* Ti6In2O (titanium indium oxide) (Fm-3m): r²SCAN ∂Eg/∂p -0.7 meV/GPa, computed ∂Eg/∂(ln V) 0.10 eV, computed rate of change of the minimum vertical gap with the natural logarithm of volume -0.08 eV, B 136 GPa
* ZnTiF6·6H2O (R-3): r2SCAN+rVV10 ∂Eg/∂p -4.2 meV/GPa, computed ∂Eg/∂(ln V) 0.04 eV, computed rate of change of the minimum vertical gap with the natural logarithm of volume 0.06 eV, B 8.4 GPa
* C12H14AgF6N6P (C2/c): r2SCAN+rVV10 ∂Eg/∂p -62.3 meV/GPa, computed ∂Eg/∂(ln V) 1.17 eV, computed rate of change of the minimum vertical gap with the natural logarithm of volume 1.50 eV, B 18.7 GPa
* InO8P2Sc (I-4m2): r²SCAN ∂Eg/∂p 58.6 meV/GPa, computed ∂Eg/∂(ln V) -9.28 eV, computed rate of change of the minimum vertical gap with the natural logarithm of volume -9.28 eV, B 158 GPa
* C4H7O2N (P21): r2SCAN+rVV10 ∂Eg/∂p -68.6 meV/GPa, computed ∂Eg/∂(ln V) 0.70 eV, computed rate of change of the minimum vertical gap with the natural logarithm of volume 0.70 eV, B 10.1 GPa
* trigonal lithium sodium sulfate: r²SCAN ∂Eg/∂p 85.4 meV/GPa, computed ∂Eg/∂(ln V) -3.71 eV, computed rate of change of the minimum vertical gap with the natural logarithm of volume -3.71 eV, B 43.5 GPa
* Ag2CoAlF7 (silver cobalt aluminum fluoride) (P-1): r2SCAN+U ∂Eg/∂p 16.3 meV/GPa, computed ∂Eg/∂(ln V) -1.28 eV, computed rate of change of the minimum vertical gap with the natural logarithm of volume -1.30 eV, volume dependence of the magnetic moment, ∂ln m/∂ln V -0.01, B 78.3 GPa
* As2CO5 (P1): r2SCAN+rVV10 ∂Eg/∂p -87.7 meV/GPa, computed ∂Eg/∂(ln V) 1.95 eV, computed rate of change of the minimum vertical gap with the natural logarithm of volume 1.27 eV, B 22.2 GPa
* Na2ZnO2 (sodium zinc oxide) (P21/c): r²SCAN ∂Eg/∂p 38.1 meV/GPa, computed ∂Eg/∂(ln V) -2.55 eV, computed rate of change of the minimum vertical gap with the natural logarithm of volume -2.55 eV, B 66.9 GPa
* Tb2O2Te (terbium oxytelluride) (I4/mmm): r²SCAN (remark: 4f levels left out) ∂Eg/∂p 15.2 meV/GPa, computed ∂Eg/∂(ln V) -1.31 eV, computed rate of change of the minimum vertical gap with the natural logarithm of volume -1.76 eV, B 85.9 GPa
* Ni2O8P2Sr (R-3): r2SCAN+U ∂Eg/∂p 10.3 meV/GPa, computed ∂Eg/∂(ln V) -0.72 eV, computed rate of change of the minimum vertical gap with the natural logarithm of volume -0.71 eV, volume dependence of the magnetic moment, ∂ln m/∂ln V 0.02, B 69.7 GPa
* B5H2InO10 (C2): r²SCAN ∂Eg/∂p 68.9 meV/GPa, computed ∂Eg/∂(ln V) -13.5 eV, computed rate of change of the minimum vertical gap with the natural logarithm of volume -13.2 eV, B 196 GPa
* Bi2Se3 (bismuth selenide) (P-3m1): r2SCAN+rVV10 ∂Eg/∂p -120 meV/GPa, computed ∂Eg/∂(ln V) 3.75 eV, computed rate of change of the minimum vertical gap with the natural logarithm of volume 3.75 eV, B 31.3 GPa; vs experimental value: Bi2Se3 (R-3m): bulk modulus 32.9 GPa (powder, equation-of-state fit)
* Ca6GeO8 (Fm-3m): r²SCAN ∂Eg/∂p 33.4 meV/GPa, computed ∂Eg/∂(ln V) -3.87 eV, computed rate of change of the minimum vertical gap with the natural logarithm of volume -3.41 eV, B 116 GPa
* Ca3OsO6 (P21/c): r²SCAN ∂Eg/∂p -2.8 meV/GPa, computed ∂Eg/∂(ln V) 0.36 eV, computed rate of change of the minimum vertical gap with the natural logarithm of volume 0.30 eV, volume dependence of the magnetic moment, ∂ln m/∂ln V 0.13, B 130 GPa
* Mn2SnF6 (P-31m): r2SCAN+U ∂Eg/∂p -64.2 meV/GPa, computed ∂Eg/∂(ln V) 3.91 eV, volume dependence of the magnetic moment, ∂ln m/∂ln V 0.00, B 61.0 GPa
* CoGa2Se4 (cobalt gallium selenide) (I-4): r²SCAN ∂Eg/∂p -35.6 meV/GPa, computed ∂Eg/∂(ln V) 1.56 eV, computed rate of change of the minimum vertical gap with the natural logarithm of volume 0.66 eV, volume dependence of the magnetic moment, ∂ln m/∂ln V 0.13, B 43.7 GPa
* ordered CuGaSe1.5S0.5 (C2): r²SCAN ∂Eg/∂p 64.0 meV/GPa, computed ∂Eg/∂(ln V) -4.70 eV, computed rate of change of the minimum vertical gap with the natural logarithm of volume -4.70 eV, B 73.4 GPa
* Sr3LaCu4O8 (Pmc21): r²SCAN ∂Eg/∂p 4.4 meV/GPa, computed ∂Eg/∂(ln V) -0.49 eV, computed rate of change of the minimum vertical gap with the natural logarithm of volume -0.49 eV, volume dependence of the magnetic moment, ∂ln m/∂ln V 0.49, B 113 GPa
* C10H15Br2N3Zn (P-1): r2SCAN+rVV10 ∂Eg/∂p -134 meV/GPa, computed ∂Eg/∂(ln V) 1.40 eV, computed rate of change of the minimum vertical gap with the natural logarithm of volume 1.41 eV, B 10.5 GPa
* Cr3La2MoO12Sr2 (C2/m): r2SCAN+U ∂Eg/∂p -12.4 meV/GPa, computed ∂Eg/∂(ln V) 2.27 eV, computed rate of change of the minimum vertical gap with the natural logarithm of volume 1.82 eV, volume dependence of the magnetic moment, ∂ln m/∂ln V 0.32, B 182 GPa
* Rb2BaO2 (rubidium barium oxide) (P21/c): r2SCAN+rVV10 ∂Eg/∂p 192 meV/GPa, computed ∂Eg/∂(ln V) -4.80 eV, computed rate of change of the minimum vertical gap with the natural logarithm of volume -4.98 eV, B 25.0 GPa
* ordered Zr0.5Ti0.5FeIrAl (P-4m2): r²SCAN ∂Eg/∂p 4.3 meV/GPa, computed ∂Eg/∂(ln V) -0.93 eV, computed rate of change of the minimum vertical gap with the natural logarithm of volume -0.97 eV, B 217 GPa
* CaLaNS (R3m): r²SCAN ∂Eg/∂p -24.4 meV/GPa, computed ∂Eg/∂(ln V) 2.05 eV, computed rate of change of the minimum vertical gap with the natural logarithm of volume 2.03 eV, B 84.2 GPa
* Mn(IO3)2 (P21): r²SCAN ∂Eg/∂p -66.8 meV/GPa, computed ∂Eg/∂(ln V) 1.52 eV, computed rate of change of the minimum vertical gap with the natural logarithm of volume 1.64 eV, volume dependence of the magnetic moment, ∂ln m/∂ln V 0.02, B 22.8 GPa
* LiPbF3 (lithium lead fluoride) (R3c): r²SCAN ∂Eg/∂p -58.2 meV/GPa, computed ∂Eg/∂(ln V) 2.40 eV, computed rate of change of the minimum vertical gap with the natural logarithm of volume 2.40 eV, B 41.3 GPa
* Dy3SbO3 (C2/m): r²SCAN (remark: 4f levels left out) ∂Eg/∂p 13.3 meV/GPa, computed ∂Eg/∂(ln V) -1.45 eV, computed rate of change of the minimum vertical gap with the natural logarithm of volume -1.62 eV, B 109 GPa
* CdClO15Tl4V5 (P4): r²SCAN ∂Eg/∂p -148 meV/GPa, computed ∂Eg/∂(ln V) 3.88 eV, computed rate of change of the minimum vertical gap with the natural logarithm of volume 3.59 eV, B 26.3 GPa
* LiNa3O7P2 (C2221): r²SCAN ∂Eg/∂p 105 meV/GPa, computed ∂Eg/∂(ln V) -5.55 eV, computed rate of change of the minimum vertical gap with the natural logarithm of volume -5.78 eV, B 53.1 GPa
* S2TeY2 (P-3m1): r2SCAN+rVV10 ∂Eg/∂p -6.7 meV/GPa, computed ∂Eg/∂(ln V) 0.45 eV, computed rate of change of the minimum vertical gap with the natural logarithm of volume 1.78 eV, B 67.6 GPa
* NaNiH3 (sodium nickel hydride) (Pm-3m): r²SCAN ∂Eg/∂p -37.9 meV/GPa, computed ∂Eg/∂(ln V) 2.97 eV, computed rate of change of the minimum vertical gap with the natural logarithm of volume 1.68 eV, volume dependence of the magnetic moment, ∂ln m/∂ln V 1.07, B 78.4 GPa; vs experimental value: bulk modulus 69.9 GPa (powder, 295 K, in situ synchrotron XRD on decompression)
* Ag2MnGeS4 (I-42m): r²SCAN ∂Eg/∂p 13.5 meV/GPa, computed ∂Eg/∂(ln V) -0.84 eV, computed rate of change of the minimum vertical gap with the natural logarithm of volume -1.10 eV, volume dependence of the magnetic moment, ∂ln m/∂ln V 0.08, B 62.0 GPa